| Compound | Symmetry | Case | Theory | Remark | Result | measured |
|---|---|---|---|---|---|---|
| Hf2TiMoSi4 | Pmmm | at 9 GPa | revPBE | doubtful | DOS near EF (about ±0.2 eV) 0.558 states/eV per atom | - |
| gallium aluminum arsenide (GaAl4As5) | Imm2 | -0.5% uniaxial strain parallel to [001] | GFN1-xTB (tight binding) | - | volume 22 Å^3/atom | - |
| Y-Ti-Fe compound YTiFe4 | F-43m | - | PBEsol | doubtful | E_f -0.2 eV/atom | - |
| Li-Cu-Bi compound Li2CuBi | Fm-3m | at 4 GPa | WC | - | DOS near EF (about ±0.2 eV) 0.319 states/eV per atom; mean Fermi velocity ⟨vF⟩ 7.654 10⁵ m/s | - |
| lanthanum titanium scandium oxide (La2TiScO6) | P4/mmm | constrained to the La2TiFeO6 lattice | PBEsol | - | mean NN distance 2.069 Å; ⟨d⟩ from the Sc site to its 6 NNs 1.942 Å | - |
| InGaSe2 | P4/mmm | - | vdW-DF-cx | - | softest optical mode frequency at q = 0 (negative if unstable) 50.18 cm-1 | - |
| thorium cerium oxide (Th2CeO6) | Immm | -0.8% uniaxial strain parallel to [001] | MACE-MPA-0 (machine-learned potential) | - | ΔE vs. the undeformed cell 0.550 meV atom⁻¹; uniaxial normal stress (compression negative) -1.542 GPa | - |
| lanthanum scandium aluminum oxide (La2ScAlO6) | P4/mmm | - | LAK | - | electron effective mass 0.58 m_0 | - |
| Pt-Fe compound PtFe | P4/mmm | constrained to the MnFe lattice | LDA (VWN) | - | DOS near EF (about ±0.2 eV) 1.190 states/eV per atom; mean Fermi velocity ⟨vF⟩ 5.148 10⁵ m/s; highest spin moment of any atom 0.000 Bohr magnetons | unstrained PtFe (CuAuI type, P4/mmm): ordered moment = 2.8 μB (for Fe, 300 K, ordered, moment parallel to c, neutron diffraction) |
| Ir-Pt-Cu-Al compound Ir2PtCuAl8 | C222 | - | WC | doubtful: it includes the strain energy of another functional's geometry | E_f -0.5 eV/atom | - |
| indium gallium aluminum phosphide (InGaAlP3) | P3m1 | P3m1 starting geometry (form 2) | PBE | - | energy per atom referenced to form 1 in space group P3m1 -1.280 meV atom⁻¹ | - |
| titanium cobalt nickel silicide (TiCoNiSi3) | R3m | biaxially strained by -1% in the (0001) plane | revTPSS | - | DOS near EF (about ±0.2 eV) 0.452 states/eV per atom | - |
| Nb-Ru-Cu-Al compound Nb2Ru4CuAl3 | Amm2 | - | PBE | - | DOS near EF (about ±0.2 eV) 0.541 states/eV per atom | - |
| lonsdaleite-type tin | - | biaxially strained by -2% in the (11-20) plane | PBEsol | - | softest optical mode frequency at q = 0 (negative if unstable) 20.87 cm-1 | - |
| InCuSTe | I2_12_12_1 | - | PET-OMat-S (machine-learned potential) | - | volume 26 Å^3/atom | - |
| δ-molybdenum monocarbide | - | at 3 GPa | PET-OMAD-S (machine-learned potential) | - | longitudinal sound velocity vl (polycrystalline) 7.508 km s⁻¹; transverse acoustic velocity vT in polycrystalline form 3.649 km s⁻¹; ΘD (elastic) 565.2 K | MoC (phase not stated) at ambient pressure: Debye temperature = 620 K |
| gallium aluminum nitride (GaAl3N4) | P1 | ordering with Cm symmetry, 42% of pairs unlike | r2SCAN | - | density 4.029 g/cc; mean NN distance 1.894 Å | - |
| GaB4N3As2 | Cm | - | GFN1-xTB (tight binding) | doubtful: it relaxed to a cell whose proportions differ from the given one's by over 8%; without LO-TO splitting | top zone-centre optical mode 1180 cm-1 | - |
| PbZnSe2 | P3m1 | - | LDA | - | hole effective mass (harmonic mean over directions) 0.428 m_0 | - |
| pre-perovskite lead titanate | - | - | PBE | - | volume 15 Å^3/atom | volume = 14.65 Å³/atom (293 K, diffraction) |
| lanthanum yttrium aluminum oxide (LaYAl2O6) | P-3m1 | - | HSE06@PBE | - | theoretical minimum direct band gap 5.423 eV | - |
| barium titanium lead oxide (Ba3Ti2PbO9) | Amm2 | - | r2SCAN | - | electron effective mass 0.55 m_0 | - |
| cubic perovskite potassium niobate | - | constrained to the RbNbO3 lattice | GW (G₀W₀@PBE) | - | theoretical band-gap energy 2.1 eV | - |
| tungsten molybdenum oxide (W3MoO12) | I4mm | -0.8% uniaxial strain parallel to [001] | HSE06@PBE | - | theoretical minimum direct band gap 1.996 eV | - |